{"formula": "Ga2Ir", "sg": "Fm-3m", "xc": "N12", "C44 [GPa]": 38.94, "Poisson's ratio (Voigt–Reuss–Hill average)": 0.406, "polycrystalline P-wave velocity [km s⁻¹]": 4.177, "polycrystalline transverse sound velocity [km s⁻¹]": 1.665, "ΘD (elastic) [K]": 219.4}
{"formula": "C3IN", "sg": "P21/m", "xc": "HSE06+D3", "volume per atom [Å^3/atom]": 23.1}
{"formula": "Ge4S5Se3", "sg": "Pm", "xc": "DFT (LDA)", "remark": "doubtful: it includes the strain energy of another functional's geometry", "enthalpy of formation [eV/atom]": -0.26}
{"formula": "PtS2SnTe2", "sg": "P3m1", "case": "-1% biaxial strain parallel to (0001)", "xc": "rVV10", "remark": "doubtful: it relaxed to a cell whose proportions differ from the given one's by over 8%", "D(E) averaged from about 0.2 eV below to about 0.2 eV above EF [states/eV per atom]": 0.408, "ΔE vs. the undeformed cell [meV atom⁻¹]": 1.227, "avg. in-plane stress (+ = tension) [GPa]": -0.772}
{"formula": "AlO4RbSi", "sg": "I-4", "xc": "DFT-PBEsol", "lowest zone-center optical phonon frequency (negative if imaginary) [cm⁻¹]": 37.08, "average ε∞": 2.406, "long-wavelength refractive index n∞ averaged over polarisation directions": 1.551, "linear birefringence (e-ray index minus o-ray index)": -0.002, "observed": "AlO4RbSi (isometric): refractive index = 1.531 (at 589 nm)"}
{"formula": "HfRhAu2", "sg": "P4/mmm", "xc": "PET-OMat-S (machine-learned potential)", "Voigt–Reuss–Hill shear modulus [GPa]": 30.96, "E_Hill [GPa]": 87.71, "C11 [GPa]": 223.5, "C12 [GPa]": 139.0, "C13 [GPa]": 164.9, "C33 [GPa]": 195.5}
{"formula": "copper selenite", "sg": "P-1", "xc": "CHGNet 0.3.0+D3(BJ) (machine-learned potential)", "remark": "not the ground state", "volume per atom [Å^3/atom]": 13.7, "observed": "CuSeO3 (P21/c): volume = 13.36 Å³/atom (diffraction)"}
{"formula": "HfPtNi2", "sg": "P4/mmm", "xc": "SevenNet-0 (machine-learned potential)", "bulk modulus B0 [GPa]": 178}
{"formula": "HfMgO5Si", "sg": "Cc", "case": "P = 4 GPa", "xc": "DFT-r2SCAN", "cell length a [angstrom]": 6.889, "cell length b [angstrom]": 8.243, "lattice parameter c [angstrom]": 7.255, "ρ_calc [g/cm^3]": 5.475, "average nearest-neighbor distance ⟨dNN⟩ [angstrom]": 1.753, "minimum first-shell distance around Mg [angstrom]": 1.947}
{"formula": "AlCu4InSc6", "sg": "I4/mmm", "xc": "mBEEF", "remark": "doubtful: it includes the strain energy of another functional's geometry", "enthalpy of formation [eV/atom]": -0.39}
{"formula": "Ba4Ge3HfO12", "sg": "P4/mmm", "xc": "DFT-PBEsol", "average electron effective mass [mₑ]": 0.30}
{"formula": "MgNi2Zr", "sg": "P4/mmm", "xc": "DFT-PBEsol", "bulk resistivity at room temperature [μΩ·cm]": 17.1}
{"formula": "CCdTi2", "sg": "Cm", "xc": "AM05", "D(E) averaged from about 0.4 eV below to about 0.4 eV above EF [states/eV per atom]": 0.684}
{"formula": "manganese aluminum boride MAB phase", "xc": "PBEsol+DMFT", "largest long-lived d-shell local moment in the paramagnetic state [μ_B]": 0.443, "largest instantaneous d-shell moment m_inst [μ_B]": 1.859, "mass enhancement m*/m": 1.599}
{"formula": "BN2Sc", "sg": "R3m", "xc": "MACE-MPA-0 (machine-learned potential)", "volume per atom [Å^3/atom]": 9.9}
{"formula": "Au3In", "sg": "Pm-3m", "xc": "DFT-HSE06", "volume per atom [Å^3/atom]": 18.4, "observed": "Au3In (Pmmn): volume = 17.98 Å³/atom (diffraction)"}
{"formula": "AlBiBrS4Sb", "sg": "Cm", "case": "-1.6% biaxial strain parallel to (001)", "xc": "HSE06+D3(BJ)", "lowest zone-center optical phonon frequency (negative if imaginary) [cm⁻¹]": 58.57}
{"formula": "CoMo", "sg": "P4/mmm", "case": "-2% biaxial strain parallel to (001)", "xc": "DFT-PBEsol", "remark": "without LO-TO splitting", "highest optical phonon frequency at Γ [cm⁻¹]": 249}
{"formula": "GeO4Si", "sg": "I41md", "case": "+2% strain applied along the [110] axis", "xc": "rigid-ion Morse (force field)", "ΔE vs. the undeformed cell [meV atom⁻¹]": 3.688, "uniaxial stress (+ tensile, − compressive) [GPa]": 6.528}
{"formula": "In5As4Sb", "sg": "R3m", "xc": "optB86b-vdW", "volume per atom [Å^3/atom]": 30.3}
{"formula": "CdSSe4Zn4", "sg": "I-4m2", "xc": "DFT-PBEsol", "bulk modulus B0 [GPa]": 65}
{"formula": "CaScLi2Ga2", "sg": "P-3m1", "case": "+4.5% biaxial strain in the (0001) plane, other dimensions held", "xc": "DFT-HSE06", "lowest zone-center optical phonon frequency (negative if imaginary) [cm⁻¹]": 60.44}
{"formula": "Al3As4N2Sb3", "sg": "P3m1", "xc": "MACE-MPA-0 (machine-learned potential)", "volume per atom [Å^3/atom]": 23.6}
{"formula": "InSSb3Te5", "sg": "Pm", "case": "fixed BiSb3STe5 cell", "xc": "r2SCAN+D3(BJ)", "remark": "without LO-TO splitting", "highest optical phonon frequency at Γ [cm⁻¹]": 192}